PBE gives N$_4$Nb$_2$WZr in Cm a volume of 11.1 Å3/atom.

PET-OMat-S (machine-learned potential) gives SrZrSi2 in Amm2 (+0.5% biaxial strain in the (001) plane) a volume of 23.2 Å3/atom.

In the lab, Pt3Sn (Pm-3m) shows a volume of 16.00 Å³/atom (diffraction). PET-MAD-S 1.6 (machine-learned potential) gives L12 Pt3Sn in Pm-3m a volume of 16.2 Å3/atom.

PBE predicts that CSi$_6$Sn in P$\bar{4}$2m has a volume of 19.0 Å3/atom.

r2SCAN gives CdHgZn2S4 in Cm (at 6 GPa) a volume of 20.8 Å3/atom.

In the lab, CoSi2 (Fm-3m) at ambient pressure shows a volume of 12.87 Å³/atom (diffraction). LDA gives fluorite-type CoSi2 in Fm-3m (at 3 GPa) a volume of 12.1 Å3/atom.

PBE predicts that TaNbC2 in R-3m (-1.5% biaxial strain in the (0001) plane) has a volume of 11.0 Å3/atom.

Measurements on AgF (Fm-3m) find a volume of 14.89 Å³/atom (diffraction). r2SCAN predicts that CsCl-type AgF has a volume of 13.2 Å3/atom.

PBEsol predicts that Fe$_2$Ni$_3$Pt$_3$ in P4mm has a volume of 12.6 Å3/atom.

In experiments on CaMgSi (Pnma), the volume is 22.68 Å³/atom (100 K, diffraction). PBE gives CaMgSi in Pnma a volume of 22.9 Å3/atom.

PET-MAD-S 1.6 (machine-learned potential) gives GeSiTi in C2/c ((001) plane strained biaxially by +1.6%) a volume of 15.2 Å3/atom.

PBE predicts that CoSiTi in Pnma has a volume of 13.0 Å3/atom.

LDA predicts that GeSb$_2$Se$_4$ in I$\bar{4}$m2 has a volume of 24.7 Å3/atom.

PBEsol predicts that GaAlSb2 in P3m1 has a volume of 28.8 Å3/atom.

revPBE gives GaMo$_2$ in P6$_3$/mmc a volume of 15.6 Å3/atom.

MACE-MPA-0 (machine-learned potential) predicts that Mg$_2$O$_5$Zn$_3$ in Imm2 ((001) plane strained biaxially by -0.5%) has a volume of 12.3 Å3/atom.

EAM (force field) predicts that FePt2Co in P4/mmm has a volume of 12.9 Å3/atom.

GFN1-xTB (tight binding) gives MoSSe in P$\bar{6}$m2 ((0001) plane strained biaxially by +1.5%) (remark: doubtful: it relaxed to a cell whose proportions differ from the given one's by over 8%) a volume of 19.5 Å3/atom.

Measurements on unstrained GaP (F-43m) find a volume of 20.24 Å³/atom (diffraction). PBE gives wurtzite GaP (ε_[11$\bar{2}$0] = +1.2%, uniaxial) a volume of 21.0 Å3/atom.

PBE+U predicts that F$_7$MnNa$_2$Zn in Imma has a volume of 13.4 Å3/atom.

SevenNet-l3i5 (machine-learned potential) gives Cu$_2$O$_4$SnZn in P$\bar{3}$m1 (at p = 8 GPa) a volume of 12.8 Å3/atom.

PET-OMAD-S (machine-learned potential) predicts that Ge3Si in P-6m2 has a volume of 22.0 Å3/atom.

Experimentally, unstrained SiO2 (P41212) has a volume of 14.36 Å³/atom (301 K, diffraction). non-SCC DFTB (tight binding) predicts that α-cristobalite SiO2 in P41212 (+1.2% uniaxial strain along [100]) has a volume of 13.7 Å3/atom.

r2SCAN predicts that HfN$_5$Ti$_2$Zr$_2$ in R3m ((0001) plane strained biaxially by +2.4%) has a volume of 11.3 Å3/atom.